{"formula": "ZnSeSC₂O₆F₆", "sg": "R3, no. 146", "xc": "rVV10", "cell volume per atom [Å3/atom]": 14}
{"formula": "GaAl₂P₃", "sg": "Imm2, no. 44", "case": "at 8 GPa", "xc": "vdW-DF3-opt2", "cell volume per atom [Å3/atom]": 19}
{"formula": "2H-WSe₂", "observed": "volume = 20.26 Å³/atom (diffraction)", "xc": "r2SCAN+rVV10", "cell volume per atom [Å3/atom]": 21}
{"formula": "InAlPSb", "sg": "R3m, no. 160", "xc": "HISS", "cell volume per atom [Å3/atom]": 27}